According to LDA, rhombohedral Al5PAs2Sb2 in #160 (remark: without LO-TO splitting) has a maximum zone-center phonon frequency (no LO-TO splitting) of 430 cm⁻¹.
At the EAM (force field) level, trigonal CuAl2 in #164 (+4.5% biaxial strain in the (11-20) plane, other dimensions held) (remark: doubtful: it relaxed to a cell whose proportions differ from the given one's by over 8%; without LO-TO splitting) shows a maximum zone-center phonon frequency (no LO-TO splitting) of 218 cm⁻¹.
According to PET-OMat-S+D3(BJ) (machine-learned potential), zinc-blende AlP (+1.2% uniaxial strain along [110]) (remark: without LO-TO splitting) has a maximum zone-center phonon frequency (no LO-TO splitting) of 441 cm⁻¹. Experimentally, unstrained AlP (F-43m) has a zone-centre TO phonon of 13.2 THz.
At the GGA-PBEsol level, rock-salt HfN in Fm-3m (remark: without LO-TO splitting) shows a maximum zone-center phonon frequency (no LO-TO splitting) of 511 cm⁻¹.
According to GGA-PBEsol, rhombohedral Cd2AsCl in #160 (+2.4% biaxial strain in the (0001) plane, other dimensions held) (remark: without LO-TO splitting) has a maximum zone-center phonon frequency (no LO-TO splitting) of 199 cm⁻¹.
At the PET-OMAD-S (machine-learned potential) level, orthorhombic NbZrSi2 in #47 (at 2.5 GPa) (remark: without LO-TO splitting) shows a maximum zone-center phonon frequency (no LO-TO splitting) of 405 cm⁻¹.
According to rev-vdW-DF2, a sheet of ZrSnS4 (+0.8% uniaxial strain in its plane, at right angles to a shortest lattice vector) (remark: without LO-TO splitting) has a maximum zone-center phonon frequency (no LO-TO splitting) of 337 cm⁻¹.
At the PET-OMAD-S (machine-learned potential) level, SbGa3Al2N6 in P3m1 (remark: without LO-TO splitting) shows a maximum zone-center phonon frequency (no LO-TO splitting) of 741 cm⁻¹.
At the SevenNet-l3i5 (machine-learned potential) level, tetragonal GaSc5Y2N8 in #123 (+1% biaxial strain in the (001) plane) (remark: without LO-TO splitting) shows a maximum zone-center phonon frequency (no LO-TO splitting) of 647 cm⁻¹.
At the rigid-ion Morse (force field) level, tetragonal ZnMgO2 in #123 (-3% biaxial strain in the (001) plane) (remark: without LO-TO splitting) shows a maximum zone-center phonon frequency (no LO-TO splitting) of 662 cm⁻¹.
According to MACE-MPA-0 (machine-learned potential), NbGe2 in Pnma (remark: without LO-TO splitting) has a maximum zone-center phonon frequency (no LO-TO splitting) of 279 cm⁻¹.
According to SevenNet-0 (machine-learned potential), orthorhombic MoMgO4 in #63 (remark: without LO-TO splitting) has a maximum zone-center phonon frequency (no LO-TO splitting) of 909 cm⁻¹.
According to MACE-MPA-0 (machine-learned potential), Ag2CoSn in Pmm2 (remark: without LO-TO splitting) has a maximum zone-center phonon frequency (no LO-TO splitting) of 176 cm⁻¹.
At the GGA-PBE level, elpasolite Cs2LiYCl6 in Fm-3m (-0.8% uniaxial strain along [001]) (remark: without LO-TO splitting) shows a maximum zone-center phonon frequency (no LO-TO splitting) of 267 cm⁻¹.
At the MACE-MPA-0+D3(BJ) (machine-learned potential) level, WMoS2Te2 in P-6m2 (at 4 GPa) (remark: without LO-TO splitting) shows a maximum zone-center phonon frequency (no LO-TO splitting) of 421 cm⁻¹.
According to PBE+D3(BJ), trigonal HfSSe in #156 (-1% biaxial strain in the (0001) plane) (remark: without LO-TO splitting) has a maximum zone-center phonon frequency (no LO-TO splitting) of 310 cm⁻¹.
According to PET-OMat-S (machine-learned potential), tetragonal CuIr in #123 (remark: without LO-TO splitting) has a maximum zone-center phonon frequency (no LO-TO splitting) of 236 cm⁻¹.
According to PET-OMat-S (machine-learned potential), cubic ZnMn in #221 (remark: without LO-TO splitting) has a maximum zone-center phonon frequency (no LO-TO splitting) of 225 cm⁻¹.
According to GGA-PBE, LiGa2 in Fm-3m (remark: without LO-TO splitting) has a maximum zone-center phonon frequency (no LO-TO splitting) of 395 cm⁻¹.
At the GGA-PBEsol level, diamond (C) (-1% biaxial strain in the (111) plane) (remark: without LO-TO splitting) shows a maximum zone-center phonon frequency (no LO-TO splitting) of 1341 cm⁻¹. Experiment gives unstrained C (diamond, Fd-3m) a highest zone-centre phonon of 1333 cm⁻¹ (single crystal, confocal micro-Raman).
According to GGA-PBE, monoclinic Al2ScInO6 in #14 (-1% biaxial strain in the (001) plane) (remark: without LO-TO splitting) has a maximum zone-center phonon frequency (no LO-TO splitting) of 776 cm⁻¹.
According to PET-MAD-S 1.6 (machine-learned potential), tetragonal TiZrN2 in #123 (-1.5% uniaxial strain along [001]) (remark: without LO-TO splitting) has a maximum zone-center phonon frequency (no LO-TO splitting) of 574 cm⁻¹.
According to MACE-MPA-0 (machine-learned potential), Mg3ZnSe4 in P4/mmm (remark: without LO-TO splitting) has a maximum zone-center phonon frequency (no LO-TO splitting) of 248 cm⁻¹.
At the r²SCAN level, quartz (SiO2) in #154 (remark: without LO-TO splitting) shows a maximum zone-center phonon frequency (no LO-TO splitting) of 1164 cm⁻¹. In experiments on it, the highest zone-centre phonon is 1157 cm⁻¹ (1.5 K, infrared reflectivity fit).
According to GGA-PBE, trigonal TiO2 in #152 (remark: without LO-TO splitting) has a maximum zone-center phonon frequency (no LO-TO splitting) of 953 cm⁻¹. In experiments on TiO2 (rutile, P42/mnm), the highest zone-centre phonon is 826 cm⁻¹ (single crystal, B2g mode).
At the MACE-MPA-0 (machine-learned potential) level, hexagonal Pb6SSe4Te in #187 (remark: without LO-TO splitting) shows a maximum zone-center phonon frequency (no LO-TO splitting) of 189 cm⁻¹.
According to GGA-PBEsol, ScGaN2 in P4/mmm (on the lattice of ScInN2) (remark: without LO-TO splitting) has a maximum zone-center phonon frequency (no LO-TO splitting) of 440 cm⁻¹.
According to PET-OMat-S (machine-learned potential), orthorhombic WZrMn2O8 in #38 (remark: without LO-TO splitting) has a maximum zone-center phonon frequency (no LO-TO splitting) of 891 cm⁻¹.
According to GGA-PBEsol, 2H-SiC in P63mc (+3.38% shear strain between [0001] and [1-100]) (remark: without LO-TO splitting) has a maximum zone-center phonon frequency (no LO-TO splitting) of 828 cm⁻¹. When unstrained SiC (3-layer polytype, F-43m) is measured, the highest zone-centre phonon is 795 cm⁻¹ (Raman).
According to PET-OMAD-S (machine-learned potential), trigonal Mo2W in #164 (-1.2% uniaxial strain along [0001]) (remark: without LO-TO splitting) has a maximum zone-center phonon frequency (no LO-TO splitting) of 232 cm⁻¹.
According to Tersoff (force field), 2H-Ge (-0.75% biaxial strain in the (0001) plane) (remark: without LO-TO splitting) has a maximum zone-center phonon frequency (no LO-TO splitting) of 337 cm⁻¹. In the lab, unstrained Ge (4-layer polytype, P63/mmc) shows a highest zone-centre phonon of 299 cm⁻¹ (powder, Raman).
At the GGA-PBE level, orthorhombic GeSiO4 in #65 (+1.5% uniaxial strain along [100]) (remark: without LO-TO splitting) shows a maximum zone-center phonon frequency (no LO-TO splitting) of 835 cm⁻¹.